Simulation summary

Calculations on CGe₈Si₃ [P3m1] with SCAN (remark: doubtful: it includes the strain energy of another functional's geometry) yield a heat of formation of 0.27 eV per atom.

With r2SCAN, we obtain for CuSi [Immm] a mean atomic volume of 13.8 Å³/atom.

With HSE06, we obtain for Ag₃InSb₂ [Cmcm] a calculated band gap Eg of 0.00 eV.

Calculations on LiFeO3 [R-3] with PBEsol+DMFT yield a calculated band gap Eg of 1.47 eV.

With HSE06, we obtain for KZn2I5 [C2] a calculated minimum direct band gap of 3.980 eV and a hole eff. mass (directional harmonic avg.) of 0.957 m₀.

With r2SCAN+rVV10, we obtain for ordered In₀.₇₅Al₀.₂₅Sb [Pmm2] (remark: doubtful: it includes the strain energy of another functional's geometry) an energy per atom referenced to the I-42m atomic arrangement of 2.804 meV/atom.

Calculations on WPd₃Cu₂ [P4/mmm] (-2% biaxial strain in the (001) plane) with r2SCAN yield a lattice parameter a of 2.719 angstrom, a unit-cell edge length c of 11.11 angstrom, a ρ_calc of 12.74 g/cm³, an average nearest-neighbor distance of 2.642 angstrom, a minimum distance from Pd to its nearest neighbors of 2.607 angstrom and a longest Pd bond length in the first coordination shell of 2.747 angstrom.

With MACE-MPA-0 (machine-learned potential), we obtain for TaTi₇N₄ [P3m1] a second-order elastic constant C44 of 36.63 GPa, a polycrystalline Poisson's ratio ν (Hill average) of 0.335, a vL (polycrystal) of 6.670 km/s, a polycrystalline transverse sound velocity of 3.322 km/s and a Debye temperature ΘD from the average sound velocity of 478.3 K.

Calculations on BaNbP₂ [R-3m] with r2SCAN+SOC yield an electronic density of states near the Fermi level (within about 0.2 eV) of 0.612 states/eV per atom and a ⟨vF⟩ of 3.691 10⁵ m/s.

With SOGGA, we obtain for In₄AlAs₂Sb₃ [Imm2] (remark: without LO-TO splitting) a highest optical phonon frequency at Γ of 312 cm-1.

Calculations on Ti₈Pt [I4/mmm] with SCAN+rVV10 yield an electronic density of states near the Fermi level (within about 0.2 eV) of 1.719 states/eV per atom.

With CAM-B3LYP, we obtain for chalcopyrite CuGaTe2 [I-42d] a calculated band gap Eg of 3.57 eV. When it is measured, the band gap is 1.2 eV (chalcopyrite, 300 K).

Calculations on Fe₂Co₉Pd [P3m1] (+2% uniaxial strain along [0001]) with LDA yield an electronic density of states near the Fermi level (within about 0.4 eV) of 1.227 states/eV per atom, a spin polarization P close to the Fermi level of -26.13 % and a highest spin magnetic moment among all atomic sites of 2.555 μ_B.

Calculations on C₁₂H₆N₂O₂S [P2₁/c] (at 4 GPa) with rVV10 yield a mean atomic volume of 9.2 Å³/atom. In experiments on C12H6N2O2S (P21/c) at ambient pressure, the volume is 10.99 Å³/atom (120 K, diffraction).

With HSE06, we obtain for Sc₂TaC₂ [C2/c] (remark: without LO-TO splitting) a highest optical phonon frequency at Γ of 718 cm-1.

Calculations on Cu₄Zn₅ [I4/mmm] with r2SCAN yield a heat of formation of -0.08 eV per atom.

With HSE06, we obtain for Sc₂Co₉Ga [P4/mmm] (remark: doubtful: it includes the strain energy of another functional's geometry) a heat of formation of -0.19 eV per atom.

Calculations on V4FeZn [P4/mmm] with r2SCAN-L (remark: doubtful: it includes the strain energy of another functional's geometry) yield a heat of formation of -0.01 eV per atom.

With SevenNet-l3i5 (machine-learned potential), we obtain for Ca₂Pt [Fm-3m] a second-order elastic constant C44 of 25.10 GPa, a polycrystalline Poisson's ratio ν (Hill average) of 0.347, a vL (polycrystal) of 3.436 km/s, a polycrystalline transverse sound velocity of 1.664 km/s and a Debye temperature ΘD from the average sound velocity of 180.9 K.

Calculations on Zr₅TaGe₄ [P4/m] (-1% biaxial strain in the (001) plane) with PBEsol yield an E(ε) − E(0) of 3.272 meV/atom and an average in-plane stress (σxx + σyy)/2 (tensile > 0) of -2.761 GPa.

With EDIP (force field), we obtain for 21H-SiC [P3m1] (-3% biaxial strain in the (0001) plane) an E(ε) − E(0) of 31.13 meV/atom and an average in-plane stress (σxx + σyy)/2 (tensile > 0) of -16.62 GPa.

With GAM, we obtain for B3AlNP3 [Amm2] an effective mass of electrons of 0.36 m₀.

Calculations on Ba₂OPo [P4/nmm] with HSE06 yield a calculated minimum direct band gap of 2.461 eV.

With MS1, we obtain for gallium antimonide [Pa-3] an electronic density of states near the Fermi level (within about 0.4 eV) of 0.176 states/eV per atom.